Computed values

rev-vdW-DF2 run on CdGePBi [#160] finished: atomic volume = 27 Å³ per atom
MACE-MPA-0 (machine-learned potential) run on Zr4C3N [#166], (10-10) biaxial strain, ε = -0.8% finished: atomic volume = 13 Å³ per atom
DFT (PBEsol) run on RuFe2Ni [#123] finished: atomic volume = 12 Å³ per atom
SCAN run on TaNbAsP [#44] finished: atomic volume = 16 Å³ per atom
DFT (PBE) run on HfTiC [#160], (10-10) biaxial strain, ε = +1.5% finished: atomic volume = 15 Å³ per atom
PET-OMat-S (machine-learned potential) run on SiO2 [Pna21], +1.2% uniaxial strain along [010] finished: atomic volume = 16 Å³ per atom [expt.: unstrained SiO2 (P3121): volume 12.62 Å³/atom (diffraction)]
PET-OMat-S (machine-learned potential) run on Ni4TiGeO8 [#216] finished: atomic volume = 10 Å³ per atom
PBE+D3(BJ) run on Mo3ReS8 [#25] finished: atomic volume = 17 Å³ per atom
PET-MAD-S 1.6+D3(BJ) (machine-learned potential) run on Br2Cl3F3 [#8], (001) biaxial strain, ε = +1.5% finished: atomic volume = 23 Å³ per atom
DFT (PBE) run on LuNaSSe [I41md] finished: atomic volume = 23 Å³ per atom
MACE-MPA-0 (machine-learned potential) run on Si2CO6 [C2], at 10 GPa finished: atomic volume = 10 Å³ per atom
PBEsol+D3(BJ) run on cubic perovskite potassium magnesium fluoride [#221] finished: atomic volume = 12 Å³ per atom [expt.: volume 12.67 Å³/atom (diffraction)]
rVV10 run on 3R-indium monoselenide finished: atomic volume = 31 Å³ per atom
MACE-MPA-0 (machine-learned potential) run on Ca2PbO4 (calcium plumbate) [#55] finished: atomic volume = 14 Å³ per atom [expt.: volume 13.73 Å³/atom (diffraction)]
DFT (PBEsol) run on Ti3VO8 [#21], -2% [100] uniaxial strain finished: atomic volume = 11 Å³ per atom
AM05 run on BaPbTi2O6 [#123] finished: atomic volume = 12 Å³ per atom
DFT (PBE) run on LaCr4Fe5Ge4 [#140] finished: atomic volume = 14 Å³ per atom
DFT (PBEsol) run on CdZnGe [#187], at a pressure of 8 GPa finished: atomic volume = 17 Å³ per atom
PBE+U+D3(BJ)-ATM run on ordered Mg0.5Zn0.5O [#166] finished: atomic volume = 10 Å³ per atom
PBEsol+D3(BJ) run on trigonal Se [P3221] (remark: doubtful: it relaxed to a cell whose proportions differ from the given one's by over 8%) finished: atomic volume = 22 Å³ per atom [expt.: volume 27.26 Å³/atom (diffraction)]
DFT (r2SCAN) run on LaRh3B2 [#191] finished: atomic volume = 14 Å³ per atom [expt.: volume 13.63 Å³/atom (diffraction)]
PET-OMat-S (machine-learned potential) run on ZnAl2S4 (zinc thioaluminate) [#227] finished: atomic volume = 18 Å³ per atom [expt.: volume 17.88 Å³/atom (diffraction)]
rVV10 run on gamma-GaSe [R3m] finished: atomic volume = 26 Å³ per atom [expt.: GaSe (P63/mmc): volume 24.24 Å³/atom (diffraction)]
MACE-MPA-0 (machine-learned potential) run on Hf4Zr2CS5 [#8] (remark: doubtful: this method may have relaxed the cell to another structure than the given one) finished: atomic volume = 17 Å³ per atom